Computed values

When SnAu (P6/mmm) (superlattice with 2/2 periodicity) is calculated with r2SCAN, the mass per unit volume is 11.39 g/cm3, the avg. NN distance rNN is 2.727 angstrom, the a-axis length is 3.058 angstrom, the length of lattice vector c is 11.37 angstrom, the mean separation ⟨d⟩ between tin and its 8 closest neighbors is 3.033 angstrom and the mean separation ⟨d⟩ between gold and its 8 closest neighbors is 2.975 angstrom. As measured, SnAu (NiAs type, P63/mmc) has a density of 11.6 g/cm³. We ran PBEsol on Pt2Co (I4/mmm) and found that its atomic volume is 13.6 Å^3/atom. When LaRhIn2 (Cmcm) is calculated with r2SCAN, the formation energy is -0.77 eV atom⁻¹. We ran rigid-ion Morse (force field) on rhombohedral barium titanate (remark: doubtful) and found that its atomic volume is 12.8 Å^3/atom. In experiments on it, the volume is 12.84 Å³/atom (diffraction). When BaCaSi4 (P6/mmm) (superlattice with 1/1 periodicity) is calculated with optPBE-vdW, the formation energy is -0.32 eV atom⁻¹. We ran r2SCAN on LaYMnRh2 (Pmmm) (superlattice with 1/1 periodicity) and found that its electronic density of states near the Fermi level (within about 0.4 eV) is 0.670 states/eV per atom, its spin polarization near EF is -16.58 % and its maximum atom-resolved spin moment is 4.027 μB. When LaAlSe2 (Pm) is calculated with r2SCAN, the bulk modulus is 61 GPa. When Fe3AlSiGe (P4/mmm) (superlattice with 1/1 periodicity) is calculated with PBEsol, the electronic density of states near the Fermi level (within about 0.4 eV) is 0.695 states/eV per atom. When Sc4InGaS2 (P-6m2) (1 + 1 superlattice) is calculated with SevenNet-l3i5 (machine-learned potential), the formation energy is -1.20 eV atom⁻¹. When Pb3SnSeSTe2 (Cm) (superlattice with 1/1 periodicity) is calculated with LDA, the calculated energy band gap is 0.60 eV. When a freestanding sheet of GaAlSeS (bilayer, parallel stacking, Se over S) is calculated with HSE06+D3 (remark: doubtful), the CBM depth below vacuum is 3.21 eV. When Cr4BC (P4/nbm) (superlattice with 1/1 periodicity) is calculated with PBEsol, the bulk modulus is 335 GPa. We ran r2SCAN-L on Mg2PdAl (P63/mmc) and found that its electronic density of states near the Fermi level (within about 0.4 eV) is 0.318 states/eV per atom. We ran HSE06 on YScN2 (P4/nmm) (superlattice with 2/2 periodicity) and found that its formation energy is -1.95 eV atom⁻¹. We ran AM05 on Co4CuAg (P4/mmm) (1 + 1 superlattice) and found that its electronic density of states near the Fermi level (within about 0.4 eV) is 0.955 states/eV per atom, its spin polarization near EF is -54.28 % and its maximum atom-resolved spin moment is 1.562 μB. When RaN2 (C2/c) is calculated with PET-MAD-S 1.6 (machine-learned potential), the formation energy is -0.47 eV atom⁻¹. When PdPtSi (P4/mmm) (superlattice with 2/2 periodicity) is calculated with r2SCAN, the Debye temperature (elastic) is 312.1 K. We ran r2SCAN on ZrAuGa (P63/mmc) and found that its bulk modulus is 136 GPa. We ran rMS-RPBEl on L12 Pt3Sn (Pm-3m) and found that its electronic density of states near the Fermi level (within about 0.4 eV) is 0.345 states/eV per atom. When Al2S2Te (I41md) is calculated with HSE06, the formation energy is -1.00 eV atom⁻¹. When ZrNbFe (Pmmn) (2 + 2 superlattice) is calculated with PBEsol, the mass per unit volume is 8.167 g/cm3, the avg. NN distance rNN is 2.655 angstrom, the a-axis length is 3.115 angstrom, the lattice parameter b is 9.921 angstrom, the length of lattice vector c is 6.315 angstrom and the mean separation ⟨d⟩ between niobium and its 14 closest neighbors is 2.944 angstrom. When YLuTa2S8 (P2/m) (superlattice with 2/2 periodicity) is calculated with HSE06+D3, the mean separation ⟨d⟩ between yttrium and its 6 closest neighbors is 2.677 angstrom and the mean separation ⟨d⟩ between lutetium and its 6 closest neighbors is 2.653 angstrom. We ran HSE06 on 3C-silicon carbide and found that its calculated energy band gap is 2.22 eV. As measured, it has a band gap of 2.23 eV (3C, 300 K). When Zr2TeSe (Pmc21) is calculated with r2SCAN, the formation energy is -1.20 eV atom⁻¹.